Computed values

Formula	Symmetry	Case	Functional	Remark	Result	lab value
CaFe2O4	Fd-3m	compare: mixture	PBE against the same mixture	-	PBE decomposition energy Ed (compound minus competing-phase mixture) 126 meV per atom	-
K2NiMnF6	I4/mmm	-	r²SCAN+U	-	net spin moment 0.0 Bohr magnetons per atom	-
YPdZn	P-62m	-	DFT-r2SCAN	-	volume per atom 20 Å3/atom	-
Cr2SiO4	I-42m	-	r²SCAN+U	-	max. atomic moment 3.01 μB; magnetization 0.00 T; ferromagnetic stabilization energy relative to the lowest competing magnetic order -126 meV per magnetic atom	-
Ba2CuO2Cl	R3m	-	DFT-r2SCAN	-	high-frequency dielectric constant 3.57	-
Cr2VWO8	Immm	-	r²SCAN+U	-	ΔHf -2.3 eV atom⁻¹	-
RaWO4	I41/a	-	DFT-HSE06	-	calculated Eg (direct) 6.43 eV	-
Cs2KAg2Cl5	Immm	-	r²SCAN+rVV10	-	mass per unit volume 3.70 g cm⁻³; E_compound − E_competing phases 31 meV per atom; atomisation energy per atom 3.18 eV atom⁻¹	-
NaZnPO4	P21/c	-	DFT-r2SCAN	-	calculated Eg (direct) 4.60 eV	-
perovskite EuPdH3	-	-	DFT-r2SCAN	-	ΔHf -0.6 eV atom⁻¹	-
NaMnO2	I41/a	-	DFT-PBE	-	mass per unit volume 4.13 g cm⁻³; E_compound − E_competing phases 67 meV per atom; atomisation energy per atom 4.47 eV atom⁻¹	NaMnO2 (β, Pmmn): density = 4.2 g/cm³
B2 LaAg	-	-	DFT-PBE	-	mass per unit volume 7.29 g cm⁻³; E_compound − E_competing phases 9 meV per atom; atomisation energy per atom 3.65 eV atom⁻¹; total density of states (TDOS) at EF 1.03 per eV per atom	-
LiAlSeBr2	C2221	-	DFT-HSE06	-	calculated Eg (direct) 4.88 eV	-
PrBS3	P-1	-	DFT-r2SCAN	4f moments left out	net spin moment 0.0 Bohr magnetons per atom	-
Ba2OSe	P4/nmm	-	DFT-r2SCAN	-	mass per unit volume 5.18 g cm⁻³; E_compound − E_competing phases 27 meV per atom; atomisation energy per atom 4.91 eV atom⁻¹	-
YMgFe3Co	R3m	-	DFT-r2SCAN	-	volume per atom 15 Å3/atom	-
MgZrS2	P63/mmc	nonmagnetic calculation	DFT-r2SCAN	-	ΔHf -1.7 eV atom⁻¹	-
Cs3Sr2H7	I4/mmm	-	DFT-PBE	-	net spin moment 0.0 Bohr magnetons per atom	-
YTa2N2	R-3m	-	DFT-r2SCAN	-	volume per atom 14 Å3/atom	-
Cu2ZnI4	P-42m	-	DFT-HSE06	-	calculated bandgap energy 2.8 eV	Cu2ZnI4 (I-42m): band gap = 3.1 eV (film, optical absorption)
NdMnGeH	P4/nmm	-	DFT-r2SCAN	-	ΔHf -0.7 eV atom⁻¹	-
Ta4V2Ni3Si3	Amm2	-	DFT-r2SCAN	the magnetic order is undecided	net spin moment 0.1 Bohr magnetons per atom	-
MnTcO3	P-1	transition: Néel	PBE force theorem	-	θCW (magnetic force theorem) -471 K	-
Mg2ZnP2	P2/m	-	LAK	-	net spin moment 0.0 Bohr magnetons per atom	-
GdBe2B4O8(BO3)	Pna21	-	DFT-r2SCAN	the magnetic order is undecided	net spin moment 0.4 Bohr magnetons per atom	-
NaNdS2	R-3m	-	DFT-HSE06	4f levels left out	calculated bandgap energy 2.9 eV	-
GeH3I	Cmc21	-	rev-vdW-DF2	-	mass per unit volume 3.38 g cm⁻³; E_compound − E_competing phases 125 meV per atom	-
D03 Ti3Nb	-	-	DFT-r2SCAN	-	max. atomic moment 1.13 μB; magnetization 0.00 T; abs((N_↑ − N_↓)/(N_↑ + N_↓)) at EF 0.0 %	-
Y4MgCu2Bi	I4/mcm	-	DFT-r2SCAN	-	mass per unit volume 6.02 g cm⁻³; E_compound − E_competing phases -31 meV per atom; atomisation energy per atom 4.00 eV atom⁻¹; total density of states (TDOS) at EF 0.74 per eV per atom	-
ilmenite (FeTiO3)	-	-	DFT-r2SCAN	-	mass per unit volume 4.91 g cm⁻³; E_compound − E_competing phases 28 meV per atom; atomisation energy per atom 6.12 eV atom⁻¹	density = 4.7 g/cm³ (ilmenite)
Na4Pt7Tl2	R-3m	nonmagnetic calculation	DFT-r2SCAN	-	calculated bandgap energy 0.0 eV	-
LiAg2F4	I-4	-	DFT-HSE06	-	net spin moment 0.0 Bohr magnetons per atom	-